First-principles data

We ran BEEF-vdW on orthorhombic AgHgSCl [Pmma, no. 51] and found that its theoretical VBM–CBM gap is 1.44 eV.

We ran hybrid DFT (HSE06) on monoclinic Y₂VO₅ [C2/c, no. 15] and found that its unit cell dimension a is 15.04 Å, its cell parameter along the b axis is 6.851 Å, its c-axis length is 10.29 Å and its ∠(a, c) of the conventional cell is 121.8 deg.

We ran DFT (PBEsol) on tetragonal ordered In₀.₆Ga₀.₄Sb [I4̄m2, no. 119] and found that its bulk modulus K is 46 GPa.

When the point defect Hf_Ti in trigonal Zr₅TiN₆ [P3̄m1, no. 164] (substituted fraction x = 1/4) is calculated with PET-OMAD-S (machine-learned potential), the ΔE_sub is -0.23 eV.

We ran PET-OMat-S+D3(BJ) (machine-learned potential) on a neutral P vacancy (site 1 of 6) in Ga3Al5P6As2 [Pm] (32-atom cell, from the pure elements) and found that its formation energy is 3.73 eV.

When a neutral Y vacancy in MgY3Sc3Se8 [R-3m] (30-atom cell) is calculated with DFT (r2SCAN), the electronic density of states near the Fermi level (within about 0.4 eV) is 0.280 states/eV per atom.

We ran hybrid DFT (HSE06) on the hexagonal BaZnSn(112̄0) surface [P6₃/mmc, no. 194] (slab thickness = 4.6 Å) and found that its theoretical smallest valence-to-conduction band gap at the same k-point is 0.947 eV.

We ran r2SCAN+SOC on the cubic Ir₂Si(110) surface [Fm3̄m, no. 225] (slab thickness = 11.9 Å) (remark: doubtful: it includes the strain energy of another functional's geometry) and found that its E_surf is 2.25 J m⁻².

We ran DFT (r2SCAN) on the point defect P_S (site 1 of 4) in orthorhombic Bi₃InS₆ [Cmc2₁, no. 36] (substituted fraction x = 1/24) and found that its ΔE_sub is 1.96 eV.

We ran DFT (r2SCAN) on the triclinic SnZnO₂(001) surface [P1̄, no. 2] (slab thickness = 22.2 Å) and found that its electron affinity (EA) is 3.56 eV.

We ran DFT (r2SCAN) on the point defect P_Te (site 2 of 3) in monoclinic Ba₂GaTe₄ [P2₁/m, no. 11] (substituted fraction x = 1/16) (remark: doubtful: the k-mesh, or the interpolation on it, may be too coarse) and found that its ΔE_sub is 2.06 eV.

We ran DFT (r2SCAN) on the (101) surface of V8Ru [I4/mmm] (8.4 Å film) and found that its mean NN distance is 2.457 Å, its extent of the slab's atomic coordinates along the surface normal is 7.167 Å and its minimum interatomic distance is 2.393 Å.

We ran HSE12s on the hexagonal ZrPtSi(101̄0) surface [P6₃mc, no. 186] (slab thickness = 3.6 Å) and found that its electronic density of states near the Fermi level (within about 0.2 eV) is 1.001 states/eV per atom.

We ran DFT (r2SCAN) on Pt substituting for Pd (site 1 of 2) in Fe2CoPd [P4/mmm] (8.33% Pt) and found that its electronic density of states near the Fermi level (within about 0.4 eV) is 0.563 states/eV per atom, its near-E_F spin polarization is -56.86 %, its net μ_spin per cell is 98.13 μ_B and its largest atomic spin magnetic moment is 3.221 μ_B.

We ran DFT (r2SCAN) on the (110) surface of AuInSn [F-43m] (7.0 Å film) and found that its electron work function is 4.36 eV.

We ran DFT (PBEsol) on orthorhombic YRuSn₂ [Cmcm, no. 63] and found that its enthalpy of formation is -0.58 eV/atom.

When the point defect V_Ca× (next to 3 Ca, 1 La and 12 Ni) in rhombohedral Ca₃LaNi₈ [R3m, no. 160] (36-atom supercell) is calculated with r2SCAN+rVV10, the electronic density of states near the Fermi level (within about 0.4 eV) is 0.785 states/eV per atom.

We ran rVV10 on the point defect Nb_Ru× in cubic Nb₆RuIn [Pm3̄, no. 200] (supercell size: 32 atoms, reference: pure elements) (remark: doubtful: it includes the strain energy of another functional's geometry) and found that its formation energy is 0.91 eV.

We ran r2SCAN+rVV10 on hexagonal cesium manganese tribromide (CsMnBr₃) [P6₃/mmc, no. 194] (remark: not the ground state) and found that its volume per atom is 31.8 Å^3/atom. In the lab, it shows a volume of 32.76 Å³/atom (diffraction).

We ran r2SCAN+D3(BJ) on the point defect Br_S (site 6 of 10) in trigonal ZrTi₂Sn₂S₁₀ [P3m1, no. 156] (substituted fraction x = 1/30) (remark: doubtful) and found that its ΔE_sub is 0.30 eV.

We ran vdW-DF on a substitutional vanadium impurity at the Cr site in cubic ordered Hf₀.₅Zr₀.₅Cr₂ [F4̄3m, no. 216] (substituted fraction x = 1/16) and found that its electronic density of states near the Fermi level (within about 0.4 eV) is 0.874 states/eV per atom.

We ran DFT (r2SCAN) on W substituting for Ba in Ba2LaRuO6 [R-3] (1 in 8) (remark: not the ground state) and found that its net μ_spin per cell is 8 μ_B and its largest atomic spin magnetic moment is 1.242 μ_B.

We ran DFT (r2SCAN) on the tetragonal ZrV₂Ru₃(110) surface [P4/mmm, no. 123] (slab thickness = 6.3 Å) and found that its theoretical VBM–CBM gap is 0.00 eV.

When the monoclinic Ba₂CoN₂(010) surface [C2/m, no. 12] (slab thickness = 8.4 Å) is calculated with DFT (r2SCAN) (remark: doubtful: the cell isn't fully relaxed), the net magnetic moment μ is 0.35 μB per atom.